Computed values

ferberite (FeO4W) (No. 13), ferromagnetic order by r2SCAN => mean density of states in a window of roughly ±0.4 eV centred on E_F 0.400 states/eV per atom, spin polarisation near the Fermi level -99.21 %, maximum spin magnetic moment on a single atom 3.708 μB [experiment: FeO4W (P2/c): ordered moment = 4.75 μB (for Fe, at 30 K, by neutron diffraction, on a powder)]
BiIO2Sr (No. 63) by PBEsol => theoretical band gap 2.8 eV
α-MnS by r2SCAN (remark: not the ground state) => ΔH_f -1.1 eV atom⁻¹ [experiment: formation enthalpy = -214 kJ/mol, or -1.11 eV/atom (298 K, thermochemical tables)]
Ir2O8RuV (No. 35) by PBE+U => mean density of states in a window of roughly ±0.4 eV centred on E_F 0.528 states/eV per atom, spin polarisation near the Fermi level 14.06 %, maximum spin magnetic moment on a single atom 0.125 μB
O8SiZr3 (No. 71) by RPBE (remark: doubtful: it includes the strain energy of another functional's geometry) => ΔH_f -2.9 eV atom⁻¹
I2P2TiW (No. 187) by PBE (remark: doubtful: it includes the strain energy of another functional's geometry) => ΔH_f 0.2 eV atom⁻¹
VSe2 (P-3m1), +2.25% biaxial strain in the (0001) plane by PBE+D3(BJ) => theoretical band gap 0.0 eV
Li2PbSn (No. 225) by LDA (remark: without LO-TO splitting) => highest phonon wavenumber at q = 0 (without LO–TO splitting) 270 cm^-1
Pb2HfTiO6 (R3m) by SevenNet-0 (machine-learned potential) => lowest zone-center optical phonon frequency (negative if imaginary) -62.20 cm^-1
Se2W, 2D slab by PBE => valence band maximum below the vacuum level 5.1 eV
Ta2S5 (Cmmm) by PBE => mean density of states in a window of roughly ±0.2 eV centred on E_F 0.551 states/eV per atom, arithmetic mean of the Voigt and Reuss shear moduli 31.82 GPa, E_VRH 83.91 GPa
Li3Ni3O8Ti (No. 15) by PBE+U => maximum spin magnetic moment on a single atom 1.750 μB